MACE-MPA-0 (machine-learned potential) run on Rh6PdCu (C2/m) finished: volume = 14.0 Å³/atom
DFT-r2SCAN run on Ag5Sn3 (C2/m) finished: volume = 20.6 Å³/atom
DFT-r2SCAN run on Mg2CdZn4O7 (R3m) finished: volume = 12.4 Å³/atom
DFT-r2SCAN run on Mn4Co3Pt (P4/mmm) finished: volume = 12.4 Å³/atom
MACE-MPA-0 (machine-learned potential) run on Ag3NO3Se (R3c) finished: volume = 15.8 Å³/atom
DFT-PBEsol run on Ni3P2 (P-4m2), +3% uniaxial strain along [100] finished: volume = 11.9 Å³/atom
DFT-r2SCAN run on FeIn2S4 (I-4) finished: volume = 24.4 Å³/atom
r²SCAN+rVV10 run on KNaTa2O6 (Amm2) finished: volume = 12.5 Å³/atom
r²SCAN-L run on pyrochlore Lu2V2O7, spins alternating (001) planes finished: volume = 11.1 Å³/atom
DFT-PBEsol run on MnFe2Pt2Pd (P4/mmm) finished: volume = 13.7 Å³/atom
DFT-r2SCAN run on ZnIrF6 (R-3) finished: volume = 12.4 Å³/atom
MACE-MPA-0 (machine-learned potential) run on SrSbS4 (P-1) finished: volume = 26.9 Å³/atom
HSE12s+SOC run on Nb2V2C3 (C2/m) finished: volume = 11.1 Å³/atom
optB88-vdW run on WNi (Pmma) finished: volume = 13.4 Å³/atom
PET-OMat-S (machine-learned potential) run on Zr3Fe2Cu (Cmmm) finished: volume = 16.4 Å³/atom
r²SCAN+D3(BJ) run on HfZr2VTe8 (P2/m) finished: volume = 29.4 Å³/atom
DFT-r2SCAN run on WCo2 (Fd-3m) finished: volume = 12.3 Å³/atom
DFT-r2SCAN run on Ca3LaRh4Sn8 (Cm), at 1 GPa finished: volume = 22.3 Å³/atom
DFT-r2SCAN run on HfZrPt2Pd4 (P4/mmm), +0.8% biaxial strain in the (110) plane finished: volume = 16.1 Å³/atom
DFT-r2SCAN run on SnGe (F-43m) finished: volume = 28.8 Å³/atom
r²SCAN+D3(BJ) run on TiSn3SSe7 (P3m1), -0.75% biaxial strain in the (0001) plane finished: volume = 24.6 Å³/atom
DFT-r2SCAN run on Ba2WO5 (Pnma) finished: volume = 15.4 Å³/atom
PET-OMat-S (machine-learned potential) run on Co2Pt2NiAl (C2/m), -1.5% uniaxial strain along [001] finished: volume = 12.9 Å³/atom
optB88-vdW run on rhombohedral graphite (C) (R-3m), +1.5% uniaxial strain along [11-20] finished: volume = 8.9 Å³/atom [observed: unstrained C (R-3m): volume = 8.74 Å³/atom (diffraction)]